| Crystal | Symmetry | System | Functional | Remark | Result | lab value |
|---|---|---|---|---|---|---|
| KLaTi2O6 | Pmm2, no. 25 | - | SevenNet-0 (machine-learned potential) | - | atomic volume 12.4 Å3/atom | - |
| GeSi5C6 | P3m1, no. 156 | +3% uniaxial deformation along [11-20] | GFN1-xTB (tight binding) | - | atomic volume 11.6 Å3/atom | - |
| Ba2CuTeSe6 | I4/m, no. 87 | under 0.5 GPa | r²SCAN | - | theoretical energy band gap 0.00 eV | - |
| PdNi3 | Cmmm, no. 65 | - | PBEsol | - | min. optical phonon freq. at Γ (imag. as negative) 113.3 cm^-1 | - |
| Zr2Si3C3Sn2 | P3m1 | at 2 GPa | PBEsol | - | atomic volume 15.9 Å3/atom | - |
| Al2Cu | P4/mmm, no. 123 | - | PBE | - | atomic volume 16.4 Å3/atom | Al2Cu (I4/mcm): volume 14.96 Å³/atom (diffraction) |
| Ga4PAs2Sb | P3m1 | - | GFN1-xTB (tight binding) | - | elastic tensor component C44 21.65 GPa; Hill-averaged Poisson ratio 0.322; calculated Vickers hardness (empirical relation) 3.594 GPa; speed of sound (longitudinal, polycrystalline) 4.312 km/s; aggregate shear-wave velocity VS 2.212 km/s; Debye temperature ΘD from the average sound velocity 252.9 K | - |
| B4 magnesium sulfide | - | - | PET-OMat-S (machine-learned potential) | - | Voigt–Reuss–Hill shear modulus 17.73 GPa; Hill-averaged Young's modulus 48.03 GPa; elastic tensor component C11 80.32 GPa; elastic tensor component C12 45.24 GPa; elastic tensor component C13 42.63 GPa; elastic tensor component C33 73.77 GPa | - |
| Nb2ZrMoO8 | Pmm2, no. 25 | [010] axis strained by +3%, remaining dimensions unchanged | PBEsol | doubtful | strain energy per atom 10.49 meV per atom | - |
| Pb4AlGa3Si4H4 | P3m1, no. 156 | - | PBEsol | - | formation enthalpy 0.23 eV per atom | - |
| Ru3RhAl4 | P4/mmm, no. 123 | P4/mmm-ordered, unlike-pair fraction 33% | r²SCAN | - | calculated density 8.063 g cm⁻³; avg. NN distance rNN 2.578 Å | - |
| cubic gallium antimonide | - | +0.8% (110) biaxial strain | MACE-MPA-0+D3(BJ) (machine-learned potential) | - | atomic volume 29.0 Å3/atom | - |
| LuYAl2O6 | P4/mmm | on the lattice of LaYAl2O6 | r²SCAN | - | electron effective mass m* 0.50 m0 | - |
| SnZnS2 | Pm, no. 6 | -1.5% (010) biaxial strain | rev-vdW-DF2 | - | maximum first-shell S–neighbour separation r_max 2.298 Å; lattice strain Δd/d0 of the (010) planes 0.712 % | - |
| Pd2Ge | P6_3/mmc, no. 194 | - | PBEsol | - | calculated density 10.79 g cm⁻³; avg. NN distance rNN 2.571 Å; unit cell dimension a 4.264 Å; c lattice constant 5.578 Å; mean first-shell distance at the Pd site 2.779 Å | Pd2Ge (Fe2P type, P-62m): density 10.69 g/cm³ (X-ray density) |
| cubic lead hafnate | Pm-3m, no. 221 | - | PBE0 | - | theoretical energy band gap 4.17 eV | PbHfO3 (perovskite, Pbam): band gap 3.4 eV (optical measurement) |
| Pb5CdTe6 | C2/m, no. 12 | - | SevenNet-0 (machine-learned potential) | - | formation enthalpy -0.41 eV per atom | - |
| BaSr2Hf3O9 | P4/mmm, no. 123 | - | r²SCAN | - | calculated density 7.824 g cm⁻³; avg. NN distance rNN 2.225 Å; unit cell dimension a 4.125 Å; c lattice constant 12.38 Å; mean distance d_avg of the 6 nearest atoms from the Hf site 2.063 Å | - |
| K3NaSe2O8 | P-3m1, no. 164 | fixed K3NaS2O8 cell | r²SCAN | - | elastic tensor component C33 129.5 GPa; elastic tensor component C44 22.61 GPa; Hill-averaged Poisson ratio 0.272; speed of sound (longitudinal, polycrystalline) 5.127 km/s; aggregate shear-wave velocity VS 2.868 km/s; Debye temperature ΘD from the average sound velocity 390.2 K | - |
| PdPtGeSi | Pm, no. 6 | -3% (100) biaxial strain | PBE | - | maximum first-shell Si–neighbour separation r_max 2.978 Å; lattice strain Δd/d0 of the (100) planes 3.434 % | - |
| BaSnCO | P3m1, no. 156 | - | PBEsol | doubtful | density of states N(E) averaged over approximately EF ± 0.2 eV 0.016 states/eV per atom | - |
| cadmium iodide | - | ultrathin sheet, biaxially strained in plane by +0.75% | WC | - | min. optical phonon freq. at Γ (imag. as negative) 55.10 cm^-1 | - |
| titanium orthosilicate | P-42_1m, no. 113 | - | rigid-ion Morse (force field) | - | compression modulus 259 GPa | - |
| Ge5Si | P-3m1, no. 164 | - | PBEsol | - | atomic volume 22.4 Å3/atom | - |
| ordered Sb2S1.5Te1.5 | C2/m, no. 12 | - | PBE+D3(BJ) | - | atomic volume 28.2 Å3/atom | - |
| hexagonal gallium nitride | - | +2% uniaxial deformation along [1-100] | PET-OMat-S (machine-learned potential) | - | min. optical phonon freq. at Γ (imag. as negative) 145.4 cm^-1 | - |
| PbSi5N8 | Pm, no. 6 | - | MACE-MPA-0 (machine-learned potential) | - | formation enthalpy -0.67 eV per atom | - |
| InGaNAs | R3m, no. 160 | - | PET-OMat-S (machine-learned potential) | - | Voigt–Reuss–Hill shear modulus 15.85 GPa; Hill-averaged Young's modulus 44.09 GPa; elastic tensor component C11 73.04 GPa; elastic tensor component C12 54.26 GPa; elastic tensor component C13 60.36 GPa; elastic tensor component C33 145.8 GPa | - |
| NbTi2W3N6 | P3m1, no. 156 | under 7.5 GPa | r²SCAN | - | dilatation ΔV/V -2.061 % | - |
| Pb2HfRuO6 | P4/mmm, no. 123 | under 3 GPa | HSE06 | doubtful: the cells may be in different spin or electronic states, so their differences needn't come from the stated change | total magnetic moment per atom 0.21 μ_B/atom | - |
| LiBPbO4 | I-4, no. 82 | - | r²SCAN | - | min. optical phonon freq. at Γ (imag. as negative) 165.7 cm^-1; orientationally averaged electronic relative permittivity εr,∞ 4.175; isotropically averaged refractive index n(λ → ∞) 2.043; optical birefringence (extraordinary minus ordinary) 0.078 | - |
| Nb3Fe8Al | P3m1, no. 156 | - | PBE | - | formation enthalpy -0.19 eV per atom | - |